First-principles data

Within r²SCAN+rVV10, monoclinic Br1 I5 La2 [Pm, #6] is found to have an atomic volume of 38.0 Å³/atom.

Within GGA-PBE, NaMnO2 [I41/a] is found to have a maximum atomic magnetic moment μ_max of 3.12 μB, a net magnetization of 0.00 T and an energy of the lowest non-ferromagnetic order relative to the ferromagnetic state of -46 meV per magnetic atom. When NaMnO2 (C2/m) is measured, the ordered moment is 2.92 μB (for Mn).

Within HSE, orthorhombic Ba1 S3 Ti1 [C222_1, #20] is found to have a net magnetic moment μ of 0.00 μB/atom.

Within r²SCAN+rVV10, B2 PbSe is found to have a mass density of 9.09 g cm⁻³, a signed distance to the hull of all other phases (positive above) of 238 meV atom⁻¹, a cohesive energy of the solid of 3.33 eV atom⁻¹ and a DOS at EF of 0.31 per eV per atom. Measurements on PbSe (Fm-3m) find a cohesive energy of 523 kJ/mol (heats of formation). Measurements on PbSe (clausthalite, Fm-3m) find a density of 8.1 g/cm³ (288 K).

tetragonal Be2 N2 Zn1 [I-4m2, #119] was studied in HSE, where its computed minimum vertical gap between the valence and conduction bands equals 3.59 eV, its mass density equals 4.04 g cm⁻³ and its signed distance to the hull of all other phases (positive above) equals 50 meV atom⁻¹.

tetragonal Al2 F9 K3 [P4/mmm, #123] was studied in HSE, where its computed energy gap equals 7.61 eV.

Within r²SCAN, orthorhombic Ge1 Te4 Zr1 [Cmc2_1, #36] is found to have an atomic volume of 31.4 Å³/atom. As measured, Ge1 Te4 Zr1 (Cmc21) has a volume of 29.04 Å³/atom (150 K, diffraction).

KInSe2 [R-3m] was studied in HSE, where its computed energy gap equals 1.96 eV. In the lab, KInSe2 (C2/c) shows a band gap of 2.71 eV (film, UV/visible spectroscopy).

Within r²SCAN+U, triclinic Cr2 F12 Sc1 Zr1 [P1, #1] is found to have a maximum atomic magnetic moment μ_max of 3.08 μB, a net magnetization of 0.35 T and an energy of the lowest non-ferromagnetic order relative to the ferromagnetic state of 3 meV per magnetic atom.

Ta3O7F [Cmm2] was studied in r²SCAN, where its atomic volume equals 12.1 Å³/atom.

Within r²SCAN, orthorhombic As4 Cs1 Fe4 [Cmmm, #65] is found to have a net magnetic moment μ of 0.00 μB/atom.

monoclinic Cs4 F12 Ni3 [P2/m, #10] was studied in r²SCAN+U (remark: the magnetic order is undecided), where its maximum atomic magnetic moment μ_max equals 1.73 μB, its net magnetization equals 0.14 T and its energy of the lowest non-ferromagnetic order relative to the ferromagnetic state equals 0.0 meV per magnetic atom.

Within r²SCAN+rVV10, trigonal In1 Mg1 Mn1 Te3 [P3m1, #156] is found to have an atomic volume of 33.1 Å³/atom.

Within r²SCAN, monoclinic Bi1 K1 [P2_1/c, #14] is found to have a mass density of 4.97 g cm⁻³, a signed distance to the hull of all other phases (positive above) of -28 meV atom⁻¹ and a cohesive energy of the solid of 2.06 eV atom⁻¹.

hexagonal Hf2 S1 [P6_3/mmc, #194] (compare: mixture) was studied in PBEsol against the same mixture, where its PBEsol energy relative to the mixture of competing phases equals -7 meV atom⁻¹.

tetragonal Au1 F4 Li1 [P4_2/m, #84] was studied in r²SCAN, where its atomic volume equals 14.5 Å³/atom. In the lab, Au1 F4 Li1 (C2/c) shows a volume of 12.22 Å³/atom (diffraction).